Calculations on Cd2TaAlB8 in P6/mmm, no. 191 with MS0 yield a density of states within about 0.4 eV of the Fermi level of 0.180 states/eV per atom.
Calculations on TaNbTiN3 in Amm2, no. 38 (on the lattice of TaNbVN3) with DFT (PBEsol) yield a calculated band gap of 0.00 eV.
Calculations on Ti6Nb2VZn3 in Cmmm (+2.4% biaxial strain in the (001) plane, other dimensions held) with SOGGA11 yield a density of states within about 0.4 eV of the Fermi level of 1.437 states/eV per atom, an energy relative to the unstrained cell of 11.37 meV/atom and a mean in-plane stress, positive in tension of 4.964 GPa.
With DFT (PBEsol), we obtain for TiFe3Al2 in P4/mmm, no. 123 a density of states within about 0.2 eV of the Fermi level of 0.971 states/eV per atom, a spin polarisation near the Fermi level of -55.01 % and a largest spin moment on one atom of 0.949 μB.
Calculations on Ta3Co5 in Cmmm with hybrid DFT (HSE06) yield a density of states within about 0.4 eV of the Fermi level of 0.437 states/eV per atom and a highest zone-centre vibration of the computed cell of 259.5 cm⁻¹.
With hybrid DFT (HSE06), we obtain for BaIrGe in P4/nmm, no. 129 (+1.5% biaxial strain in the (001) plane) (remark: doubtful: it relaxed to a cell whose proportions differ from the given one's by over 8%) a calculated band gap of 0.00 eV.
With DFT (r2SCAN), we obtain for Li4AgCl5 in R-3m, no. 166 a static dielectric constant of 13.0.
Calculations on Zr2RuSi2 in Immm, no. 71 with hybrid DFT (HSE06) yield a lowest optical phonon at the zone centre (negative if imaginary) of 151.0 cm⁻¹.
With r²SCAN+rVV10+SOC, we obtain for Ga4Al3P4As3 in R3m, no. 160 (remark: doubtful: it includes the strain energy of another functional's geometry) a formation energy of -0.55 eV/atom.
With DFT (r2SCAN), we obtain for chalcopyrite copper indium telluride a formation energy of -0.37 eV/atom. Experiment gives it a formation enthalpy of -107.1 kJ/mol, or -0.2775 eV/atom.
Calculations on CuPd2In in Fm-3m, no. 225 with HISS yield a density of states within about 0.2 eV of the Fermi level of 0.305 states/eV per atom and a mean Fermi velocity of 10.71 10⁵ m/s.
With hybrid DFT (HSE06), we obtain for Sr2Cr3As2O2 in I-4m2 a density of states within about 0.2 eV of the Fermi level of 0.259 states/eV per atom, a spin polarisation near the Fermi level of 25.83 % and a largest spin moment on one atom of 3.670 μB. In experiments on Sr2Cr3As2O2 (I4/mmm), the ordered moment is 3.34 μB (for Cr, neutron powder diffraction).
Calculations on Sc2AsSe in R-3m, no. 166 (on the lattice of Sc2AsS) with LAK yield a density of states within about 0.2 eV of the Fermi level of 0.386 states/eV per atom and a mean Fermi velocity of 6.047 10⁵ m/s.
With rMS-RPBEl, we obtain for YSc2In2N5 in Cm, no. 8 (remark: doubtful: it includes the strain energy of another functional's geometry) a formation energy of -0.85 eV/atom.
With DFT (r2SCAN), we obtain for Li2MgPbSe3S in P1, no. 1 (remark: without LO-TO splitting) a highest zone-center phonon of 367 cm-1.
Calculations on trigonal barium disilicide (-0.8% uniaxial strain along [11-20]) with LDA+SOC yield a density of states within about 0.2 eV of the Fermi level of 0.329 states/eV per atom and a mean Fermi velocity of 5.789 10⁵ m/s.
With DFT (r2SCAN), we obtain for gadolinium orthogallate in R3c, no. 161 a bulk modulus of 154 GPa.
Calculations on Sr2SCl2 in P-3m1, no. 164 with r²SCAN+D3(BJ) yield a volume of 28.3 Å³/atom.
With r²SCAN+rVV10, we obtain for SnSc2Te4 in R-3m, no. 166 (remark: without LO-TO splitting) a highest zone-center phonon of 242 cm-1.
With hybrid DFT (HSE06), we obtain for hexagonal Al4SiC4 (+3% uniaxial strain along [1-100]) a lattice constant a of 3.338 Å, a lattice constant c of 21.60 Å, a density of 2.991 g/cm³, a mean distance to the nearest neighbour of 1.937 Å, a shortest distance from Al to its first shell of neighbours of 1.907 Å and a longest distance from Al to its first shell of neighbours of 2.216 Å. When unstrained Al4SiC4 (hexagonal, P63mc) is measured, the density is 3.03 g/cm³. When unstrained Al4SiC4 (hexagonal, P63mc) is measured, a = 3.281, c = 21.67 Å (XRD).
Calculations on SrLaO4 in Cm, no. 8 with DFT (r2SCAN) yield a longest distance from O to its first shell of neighbours of 2.603 Å.
With DFT (PBEsol), we obtain for Ba2VO4 in I4/mmm (+3% biaxial strain in the (100) plane, other dimensions held) a lowest optical phonon at the zone centre (negative if imaginary) of 89.37 cm⁻¹.
Calculations on ordered Al0.25Ga0.75P0.5Sb0.5 in Pm, no. 6 with DFT (LDA) (remark: doubtful: the gap is so narrow that the bands may be inverted) yield a hole mass (harmonic mean over directions) of 0.129 m_e.
Calculations on RbPbSbBr6 in P312 with DFT (PBEsol) yield a formation energy of -1.11 eV/atom.
With DFT (r2SCAN), we obtain for KNa4CuO2Se in P4/mmm, no. 123 (-1.5% uniaxial strain along [001]) a lowest optical phonon at the zone centre (negative if imaginary) of 70.47 cm⁻¹, a mean electronic relative permittivity of 3.334 and a long-wavelength refractive index (mean over directions) of 1.826.
With r²SCAN+D3(BJ)-ATM, we obtain for TiCuGa2 in P4/mmm, no. 123 a calculated band gap of 0.00 eV.
With CAM-B3LYP, we obtain for bismuth orthovanadate in I4_1/a, no. 88 (on the lattice of InVO4) (remark: without LO-TO splitting) a highest zone-center phonon of 958 cm-1. When unstrained BiVO4 (monoclinic scheelite (clinobisvanite), C2/c) is measured, the highest zone-centre phonon is 826 cm⁻¹ (powder, Raman spectroscopy).
With DFT (PBEsol), we obtain for Ta2NbV3Mn6 in Cmmm, no. 65 (+2% biaxial strain in the (010) plane) a volume of 12.9 Å³/atom.
Calculations on dicobalt silicide in Fm-3m, no. 225 with DFT (r2SCAN) yield a lowest optical phonon at the zone centre (negative if imaginary) of 238.7 cm⁻¹.
Calculations on ordered In0.75Ga0.25P0.75As0.25 in Cm, no. 8 (+1.2% biaxial strain in the (001) plane) with GW (G0W0 from r²SCAN) yield a calculated smallest direct gap of 1.022 eV.
With PET-MAD-S 1.6+D3(BJ) (machine-learned potential), we obtain for B5N4Sb in I-4, no. 82 a shear modulus (Hill average) of 165.7 GPa, a Young's modulus (Hill average) of 390.0 GPa, an elastic constant C11 of 443.9 GPa, an elastic constant C12 of -9.85 GPa, an elastic constant C13 of 121.2 GPa and an elastic constant C33 of 491.2 GPa.
Calculations on Sb4AlNAs4 in I-4 (-1% uniaxial strain along [110]) with rSCAN yield a density of states within about 0.2 eV of the Fermi level of 0.078 states/eV per atom.